DFT results

r2SCAN+rVV10 run on tetragonal ThCu2Si2 in #139 finished: volume = 16.4 Å³/atom
HSE06+D3 run on orthorhombic MgCuAs in #62 finished: volume = 15.4 Å³/atom; vs lab value: MgCuAs (P4/nmm): volume = 16.31 Å³/atom (diffraction)
PBEsol run on monoclinic BaTi2Se4 in #10 finished: volume = 24.9 Å³/atom
r2SCAN run on Sr2PtCuAs2 in P-6m2 finished: volume = 23.1 Å³/atom